Crystal; Space group; System; Functional; Result; expt.
ordered Ge₀.₂₅Si₀.₇₅O₂; C2/m, #12; (100) plane strained biaxially by -1.5%; PBE; "unit-cell parameter a 8.699 angstrom; cell length b 5.417 angstrom; c-axis lattice parameter 4.235 angstrom; ρ 4.741 g/cm³; ⟨dNN⟩ 1.773 angstrom; d_min(Si–first shell) 1.758 angstrom"; -
Cr₈Zn₃MnO₁₆; C222, #21; -; r2SCAN; maximum local spin moment 4.450 μB; -
wurtzite AlSb; -; -; PBEsol; "ρ 4.239 g/cm³; ⟨dNN⟩ 2.662 angstrom; unit-cell parameter a 4.340 angstrom; c-axis lattice parameter 7.145 angstrom; average Sb-site bond length (4 nearest neighbors) 2.665 angstrom"; AlSb (cubic, F-43m): density = 4.26 g/cm³ (298 K)
Al₄Ga₄N₇As; Pm, #6; at p = 4.5 GPa; PBE; "unit-cell parameter a 5.635 angstrom; cell length b 3.212 angstrom; c-axis lattice parameter 10.87 angstrom; ρ 4.794 g/cm³; ⟨dNN⟩ 1.943 angstrom; d_min(As–first shell) 2.252 angstrom"; -
MoTiSe₄; P6̄m2, #187; under uniaxial strain of +2% in the [0001] direction, other dimensions fixed; PBE+D3(BJ); "E(ε) − E(0) 0.907 meV atom⁻¹; tension-positive uniaxial stress 0.983 GPa"; -
MoZnBa₂O₆; Fm3̄m, #225; (001) plane strained biaxially by -1.5%; PBEsol; average electron effective mass 1.42 m₀; -
TiAl₂BaO₆; P4/mmm, #123; -; r2SCAN; "ρ 5.420 g/cm³; ⟨dNN⟩ 1.980 angstrom; unit-cell parameter a 3.727 angstrom; c-axis lattice parameter 7.392 angstrom; average Ti-site bond length (12 nearest neighbors) 2.495 angstrom"; -
HfSrO₃; P4/mbm, #127; (110) plane strained biaxially by -1.5%; PBEsol; computed minimum direct energy gap 3.646 eV; HfSrO3 (Pnma): band gap = 6.1 eV (film, spectroscopic ellipsometry)
MgCd2Zn2S5; R3m; at 4 GPa; rVV10+U; hole effective mass mh* harmonically averaged over directions 0.479 m₀; -
SnSi₅C₆; C2, #5; at p = 5 GPa; GFN1-xTB (tight binding); computed band gap 1.95 eV; -
FeCoPtNi; Pmmm; +0.8% biaxial strain in the (001) plane; EAM (force field); "E(ε) − E(0) 0.533 meV atom⁻¹; average in-plane normal stress (+ tensile, − compressive) 0.875 GPa"; -
Cd3Mg4S4Se3; R3m; -1.2% biaxial strain in the (11-20) plane; PBEsol; computed minimum direct energy gap 1.184 eV; -
TiTaRu2; P4/mmm; -; PBE; lowest zone-centre optic mode frequency (negative when imaginary) 121.3 cm⁻¹; -
In₆P₃AsSb₂; Pm, #6; -; SevenNet-0 (machine-learned potential); K0 42 GPa; -
NbSi₆C₇; R3m, #160; (0001) plane strained biaxially by -1%; r2SCAN; computed band gap 0.00 eV; -
Sn₂Li₂O₅; Ccc2, #37; -; rigid-ion Morse (force field); K0 49 GPa; -
Zn₂CdMgS₄; Pm, #6; -; PBEsol; lowest zone-centre optic mode frequency (negative when imaginary) 47.85 cm⁻¹; -
C11b MoGe₂; -; (001) plane strained biaxially by +1%; PET-MAD-S 1.6 (machine-learned potential); volume per atom 15.3 Å³ per atom; unstrained MoGe2 (Pnma): volume = 15.65 Å³/atom (diffraction)
Ga₆Te₂Se₃S; Cm, #8; -; PBE+D3; computed band gap 0.83 eV; -
PbZnSe2; P63mc; -; LDA; lowest zone-centre optic mode frequency (negative when imaginary) 20.95 cm⁻¹; -
MoWSeS₂Te; -; nanosheet; HSE06@PBE; computed band gap 2.02 eV; -
ordered ZrSe₁.₅S₀.₅; -; nanosheet; PBEsol; electron affinity (EA) 5.28 eV; -
ScYN₂; P4/mmm, #123; -; PET-MAD-S 1.6 (machine-learned potential); formation energy per atom -2.02 eV atom⁻¹; -
Ag₂TeO₃; Pma2, #28; -; MACE-MPA-0+D3(BJ) (machine-learned potential); volume per atom 14.9 Å³ per atom; Ag2TeO3 (P21/c): volume = 15.13 Å³/atom (diffraction)
Ga₆ZnSiN₈; Pm, #6; keeping the ZnIn₆SiN₈ lattice; r2SCAN; computed band gap 0.63 eV; -
Mo₃TaN₄; C2/m, #12; -; PBE; computed band gap 0.00 eV; -
SrTi3O6; P4/mmm; -; HSE06; maximum local spin moment 1.665 μB; -
Ni; -; -; WC; "density of electronic states g(E) within roughly 0.2 eV on either side of the Fermi level 1.610 states/eV per atom; mean Fermi velocity ⟨vF⟩ 2.935 10⁵ m/s; spin polarization near EF -79.02 %; maximum local spin moment 0.683 μB"; ordered moment = 0.62 μB (for Ni, neutron scattering)
InSe; -; nanosheet, in-plane strain: +0.75%, biaxial; PBEsol; computed band gap 1.51 eV; -
Pb₃Se₂Te; P3̄m1, #164; (0001) plane strained biaxially by -0.75%; PBEsol; "unit-cell parameter a 4.357 angstrom; c-axis lattice parameter 10.85 angstrom; ρ 8.444 g/cm³; ⟨dNN⟩ 3.076 angstrom; d_min(Se–first shell) 3.052 angstrom; maximum distance from Se to its first-shell neighbors 3.057 angstrom"; -
Fe; I4/mmm, #139; -; r2SCAN; volume per atom 11.4 Å³ per atom; Fe (Im-3m): volume = 11.84 Å³/atom (diffraction)
SiGe11; P3m1; -1.5% uniaxial strain along [11-20]; PBE; average Poisson strain 0.249 %; -